| formula | symmetry | system | experimental value | method | remark | result |
|---|---|---|---|---|---|---|
| W$_{4}$VB$_{6}$ | Cmmm | - | - | PET-MAD-S 1.6 (machine-learned potential) | - | B$_{0}$ 264 GPa |
| ilmenite-type ZnSnO3 | R-3 | -3% uniaxial strain along [0001] | unstrained ZnSnO3 (R-3): band gap 3.7 eV (powder, optical absorption) | r2SCAN0 | - | calculated band-gap energy 4.52 eV |
| Fe2Rh4InGa | P4/mmm | - | - | SevenNet-l3i5 (machine-learned potential) | - | volume 14.7 Å3/atom |
| W$_{2}$Mo$_{2}$SeTe$_{7}$ | P3m1 | - | - | r2SCAN+rVV10 | - | ΔE$_{f}$ -0.23 eV per atom |
| Na$_{3}$Cu$_{3}$P$_{2}$Se$_{2}$S$_{6}$ | P1 | - | - | PBEsol | doubtful | hole effective mass (harmonic mean over directions) 1.256 mₑ |
| Hf$_{2}$TiW$_{3}$C$_{2}$ | P3m1 | (0001) biaxial strain, ε = +1.5% | - | PBEsol | - | volume 14.9 Å3/atom |
| AlGaPbBr6 | R3 | +0.5% uniaxial strain along [11-20] | - | SevenNet-0+D3(BJ) (machine-learned potential) | - | E$_{strained}$ − E$_{unstrained}$ 0.025 meV per atom; uniaxial stress (tension positive) 0.057 GPa |
| MgZn$_{2}$Cl$_{6}$ | C2/m | (001) biaxial strain, ε = -1.5% | - | PBE0 | - | calculated band-gap energy 6.69 eV |
| CrCo$_{3}$S$_{4}$ | P$\bar{4}$3m | (001) biaxial strain, ε = +1% | - | v2-sregTM | doubtful: the average over energy may be far from the value at the Fermi level itself, and can even change the other way | electronic density of states near the Fermi level (within about 0.2 eV) 0.895 states/eV per atom |
| FeSeSN$_{3}$Cl$_{2}$ | P$\bar{1}$ | - | - | PBEsol+DMFT | - | largest long-lived d-shell local moment in the paramagnetic state 3.123 μ_B; largest instantaneous d-electron local moment 3.320 μ_B |
| TaNi$_{3}$ | Pm$\bar{3}$m | using the TaRh$_{3}$ cell parameters | - | LDA | - | magnetic moment per atom 0.00 μB/atom |
| BaSrTl$_{2}$I$_{6}$ | R3 | uniaxially strained by +4.5% along [0001] | - | HSE06 | - | E$_{onset}$ (α = 10 μm⁻¹) 4.506 eV; R(589 nm) 11.18 %; n at 589 nm 2.005; extinction coefficient at 589 nm 0.000; n at 193 nm 1.716; extinction coefficient at 193 nm 1.556 |
| H$_{4}$GeNCl$_{3}$ | R3 | - | - | OFR2 | - | calculated lowest direct bandgap 2.965 eV |
| Mn$_{3}$Sn | P6$_{3}$/mmc | at a pressure of 4 GPa | - | HSE12s | - | calculated band-gap energy 0.00 eV |
| NbSi | Cmmm | - | - | PET-OMat-S (machine-learned potential) | - | volume 16.0 Å3/atom |
| BaPbNCl | Pmm2 | at a pressure of 6 GPa | - | PBEsol | - | volume 23.2 Å3/atom |
| HfSnMnN | Cmcm | - | - | HSE06 | doubtful: it includes the strain energy of another functional's geometry | ΔE$_{f}$ 0.47 eV per atom |
| ZrIr$_{2}$Au | P4/mmm | uniaxially strained by +1% along [001] | - | r2SCAN | - | electronic density of states near the Fermi level (within about 0.2 eV) 0.750 states/eV per atom; mean Fermi speed 3.379 10⁵ m/s; E$_{strained}$ − E$_{unstrained}$ 1.286 meV per atom; uniaxial stress (tension positive) 2.325 GPa |
| Sc3Te2S2 | C2/m | - | - | PBEsol | - | average distance from the Sc site to the atoms in its nearest-neighbour shell 2.533 Å |
| CS$_{2}$ (carbon bisulfide) | P4$_{2}$/mnm | - | - | HSE03 | - | calculated band-gap energy 3.83 eV |
| YClAt2 | R3m | on the lattice of LaClAt2 | - | rev-vdW-DF2 | doubtful | m$_{e}$* 0.75 mₑ |
| MnFe$_{3}$PtNi$_{3}$ | Imm2 | (001) biaxial strain, ε = -0.5% | - | r2SCAN | - | magnetic moment per atom 1.89 μB/atom |
| Mg$_{2}$Al$_{2}$O$_{5}$ | P6$_{3}$/mmc | - | - | MACE-MPA-0 (machine-learned potential) | without LO-TO splitting | maximum zone-center phonon frequency (no LO-TO splitting) 683 cm⁻¹ |
| CaGeAs$_{2}$O$_{8}$ | C2/m | - | - | MN12-L | - | m$_{e}$* 0.40 mₑ |
| LuVNO | P4/mmm | - | - | HSE06 | - | volume 11.9 Å3/atom |
| KrF$_{3}$ | P2$_{1}$/c | - | - | r2SCAN+D3(BJ) | - | ρ$_{calc}$ 3.601 g/cc; average nearest-neighbor distance 1.881 Å; lattice parameter along the a axis 6.099 Å; b-axis length 7.146 Å; unit-cell parameter c 5.961 Å; conventional unit cell angle β 91.72 degrees |
| TmCuGe | P6$_{3}$mc | - | - | SevenNet-l3i5 (machine-learned potential) | - | Hill-averaged shear modulus G$_{H}$ 42.23 GPa; Young's modulus (Voigt–Reuss–Hill average) 110.4 GPa; elastic constant C$_{11}$ 164.6 GPa; elastic constant C$_{12}$ 79.87 GPa; elastic constant C$_{13}$ 70.27 GPa; elastic constant C$_{33}$ 109.8 GPa |
| Cd$_{2}$Zn$_{5}$S$_{4}$Se$_{3}$ | R3m | - | - | HSE06 | - | calculated band-gap energy 1.86 eV |
| Hf3VN | C2/m | - | - | r2SCAN | - | average distance from the Hf site to the atoms in its nearest-neighbour shell 2.203 Å |
| β-Ga2O3 | C2/m | - | formation enthalpy -1080 kJ/mol (298 K) | SCAN | doubtful: it includes the strain energy of another functional's geometry | ΔE$_{f}$ -2.10 eV per atom |
| Zr$_{2}$Pd$_{2}$InP | I$\bar{4}$2d | - | - | WC | - | E$_{onset}$ (α = 10 μm⁻¹) 1.201 eV; R(589 nm) 52.70 %; n at 589 nm 4.764; extinction coefficient at 589 nm 2.658; n at 193 nm 1.720; extinction coefficient at 193 nm 2.768 |
| A-lanthanum(III) oxide | - | [0001]–[1$\bar{1}$00] shear strain: +3.6% | - | WC | - | E$_{strained}$ − E$_{unstrained}$ 4.724 meV per atom; shear stress 2.599 GPa |